Calculated properties

ZnSiN2 (R3m), (11-20) surface, 6.2 Å film
functional: PBE0@PBE
theoretical lowest direct band-gap energy E$_{dir}$: 3.467 eV

zinc-blende HgSe (F$\bar{4}$3m), (110) surface, 6.6 Å slab
functional: HSE06+D3(BJ)
theoretical lowest direct band-gap energy E$_{dir}$: 1.390 eV
experimental value: bulk HgSe (F-43m): band gap 0.0 eV (zero-gap material)

monoclinic ZrO$_2$
functional: PBE0@PBE
theoretical lowest direct band-gap energy E$_{dir}$: 6.385 eV
experimental value: smallest direct gap 5.3 eV (monoclinic, electron energy loss spectroscopy)

rock-salt BaO, (001) surface, 16.8 Å slab
functional: HSE06@PBE
theoretical lowest direct band-gap energy E$_{dir}$: 3.435 eV
experimental value: bulk BaO (NaCl type, Fm-3m): smallest direct gap 3.98 eV (single crystal, 2 K, direct gap at X point)

Cs1 I1 (Fm$\bar{3}$m), (110) surface, 8.1 Å slab
functional: HSE06@PBE
theoretical lowest direct band-gap energy E$_{dir}$: 4.195 eV
experimental value: bulk Cs1 I1 (Pm-3m): band gap 6.2 eV

Al2 Ga1 In2 P5 (R3m), (11$\bar{2}$0) surface, 4.0 Å slab
functional: PBE
theoretical lowest direct band-gap energy E$_{dir}$: 2.183 eV

alpha-quartz GeO$_2$, (0001) surface, 5.6 Å slab
functional: HSE06@PBE
theoretical lowest direct band-gap energy E$_{dir}$: 4.012 eV
experimental value: bulk GeO2 (hexagonal, quartz type, P3121): band gap 6.6 eV

In2SeS (P-3m1), sheet, 3 layers
functional: revPBE+D3(BJ)
theoretical lowest direct band-gap energy E$_{dir}$: 1.113 eV

Cd1 S2 Se1 Zn2 (P3m1)
functional: PBEsol
theoretical lowest direct band-gap energy E$_{dir}$: 0.641 eV

beta-Ga$_2$Se$_3$, (010) surface, 5.8 Å slab
functional: PBE0@PBE
theoretical lowest direct band-gap energy E$_{dir}$: 3.300 eV
experimental value: bulk Ga2Se3 (Cc): band gap 2.28 eV (optical absorption edge)

AgP2SbSe6 (C2), sheet, 2 layers
functional: HSE06@PBE
theoretical lowest direct band-gap energy E$_{dir}$: 2.110 eV

ScAlN2 (C2/m), (100) surface, 13.1 Å film
functional: PBE
theoretical lowest direct band-gap energy E$_{dir}$: 1.085 eV

As1 P1 (C2), 2D form, 2-layer stack
functional: PBE+D3(BJ)
theoretical lowest direct band-gap energy E$_{dir}$: 0.264 eV
experimental value: bulk As1 P1 (alloy, Cmce): band gap 0.23 eV (FTIR absorption)

zinc-blende GaAs
functional: RPBE
theoretical lowest direct band-gap energy E$_{dir}$: 0.501 eV
experimental value: band gap 1.43 eV (bulk)

beta-Ga$_2$O$_3$, (100) surface, 11.9 Å slab
functional: PBEsol+D3(BJ)
theoretical lowest direct band-gap energy E$_{dir}$: 2.139 eV
experimental value: bulk Ga2O3 (β, monoclinic, C2/m): smallest direct gap 4.76 eV

B-type Y$_2$O$_3$, (100) surface, 18.2 Å slab
functional: HSE06
theoretical lowest direct band-gap energy E$_{dir}$: 4.846 eV
experimental value: bulk Y2O3 (Ia-3): band gap 5.8 eV

Al1 As3 Ga2 (Cmc2$_1$), (010) surface, 10.4 Å slab
functional: HSE06@PBE
theoretical lowest direct band-gap energy E$_{dir}$: 2.011 eV

In2 Se1 Te1 (P3m1), 2D form, 3-layer stack
functional: LDA
theoretical lowest direct band-gap energy E$_{dir}$: 0.544 eV

Cd2 S3 Zn1 (P3m1), (11$\bar{2}$0) surface, 8.1 Å slab
functional: HSE06+D3(BJ)
theoretical lowest direct band-gap energy E$_{dir}$: 2.882 eV

Br1 Cd1 I3 Sn1 (Cm), 2D form, 2-layer stack
functional: PBE0@PBE
theoretical lowest direct band-gap energy E$_{dir}$: 3.543 eV

zinc-blende BeTe, (110) surface, 7.9 Å slab
functional: HSE06
theoretical lowest direct band-gap energy E$_{dir}$: 3.083 eV
experimental value: bulk BeTe (F-43m): smallest direct gap 4.2 eV

Cs2RbI3 (I4/mmm)
functional: HSE06@PBE
theoretical lowest direct band-gap energy E$_{dir}$: 4.864 eV

3R-WS$_2$ (R3m)
functional: HSE06@PBE
theoretical lowest direct band-gap energy E$_{dir}$: 2.399 eV
experimental value: smallest direct gap 2.06 eV (3R, 77 K, A exciton transition energy, exciton binding not added)

Al1 Ga1 N3 Sc1 (I4mm), (110) surface, 6.5 Å slab
functional: PBE
theoretical lowest direct band-gap energy E$_{dir}$: 1.487 eV

PbF2 (Fm-3m), (111) surface, 13.6 Å film
functional: optB88-vdW
theoretical lowest direct band-gap energy E$_{dir}$: 4.361 eV
experimental value: bulk PbF2 (CaF2 type, Fm-3m): band gap 5.0 eV (approximate)

ottemannite Sn$_2$S$_3$ (Pnma), (010) surface, 3.8 Å slab
functional: HSE06@PBE
theoretical lowest direct band-gap energy E$_{dir}$: 3.098 eV

Ga4AlSb5 (R3m)
functional: PBEsol
theoretical lowest direct band-gap energy E$_{dir}$: 0.147 eV
experimental value: Al0.2Ga0.8Sb (alloy, F-43m): band gap 0.94 eV (300 K, cast ingot, p-type 8.6e17 to 2.8e18 cm-3, optical)

YNbO4 (P21)
functional: PBE0@PBE
theoretical lowest direct band-gap energy E$_{dir}$: 5.786 eV
experimental value: YNbO4 (C2/c): band gap 4.1 eV

wurtzite AlP
functional: HSE06@PBE
theoretical lowest direct band-gap energy E$_{dir}$: 3.231 eV
experimental value: AlP (zincblende, F-43m): smallest direct gap 3.63 eV (4 K, optical)

rhombohedral Bi$_2$Se$_3$, 2D form, 1-layer-thick film
functional: PBE
theoretical lowest direct band-gap energy E$_{dir}$: 1.308 eV
experimental value: Bi2Se3 (tetradymite-type, 6 quintuple layers, R-3m): optical gap 0.5 eV (few layers, film, 6 layers, optical absorption)

lautite (CuAsS) (Pnma), (010) surface, 3.8 Å film
functional: PBEsol
remark: doubtful: the gap is so narrow that the bands may be crossed or inverted
theoretical lowest direct band-gap energy E$_{dir}$: 0.090 eV

Cl1 In2 N1 (Pmn2$_1$), 2D form, 2-layer stack
functional: HSE06@PBE
theoretical lowest direct band-gap energy E$_{dir}$: 1.806 eV